formula, space group, case, experiment, method, mean atomic volume [Å³/atom]
antifluorite Mg2Ge, "Fm-3m, cubic", -, -, DFT-r2SCAN, 21
Y2Fe2CSi2, C2/m, at 6 GPa, -, DFT-r2SCAN, 15
Nb3Au, Pm-3n, +0.5% biaxial strain in the (110) plane, unstrained Nb3Au (Pm-3n): volume = 17.56 Å³/atom (diffraction), DFT-HSE06, 18
CdGa4Sb4Se, R3m, -, -, MS0, 29